Computed values

formula  symmetry  system  method  remark  top optical phonon [cm⁻¹]  experiment
hexagonal close-packed sodium  -  -  PET-OMAD-S (machine-learned potential)  without LO-TO splitting  135  -
calcium magnesium metasilicate  R-3  -  PET-OMAD-S (machine-learned potential)  without LO-TO splitting  783  CaMgSi2O6 (C2/c): highest zone-centre phonon = 1074 cm⁻¹ (powder, FTIR absorption peak)
alpha-titanium  -  -  DFT (LDA)  without LO-TO splitting  211  -
titanium monoboride  Pnma  -  PET-OMAD-S (machine-learned potential)  without LO-TO splitting  756  -
LiInSi  F-43m  -  DFT (PBEsol)  without LO-TO splitting  300  -
In2GaN3  Immm  -  WC  without LO-TO splitting  533  -
YLi2B2C  I4/mmm  -  PET-OMat-S (machine-learned potential)  without LO-TO splitting  1373  -
MgCd2Te3  I-4m2  -  DFT (PBEsol)  without LO-TO splitting  261  -
HfTaNb2C4  I-4m2  -  PET-OMAD-S (machine-learned potential)  without LO-TO splitting  641  -
Mo3Ni  Pm-3m  -  MACE-MPA-0 (machine-learned potential)  without LO-TO splitting  203  -
AlB2-type MgB2  P6/mmm  at 20 GPa  DFT (PBEsol)  doubtful; without LO-TO splitting  745  -
AlB2-type scandium diboride  -  -  DFT (PBE)  without LO-TO splitting  741  -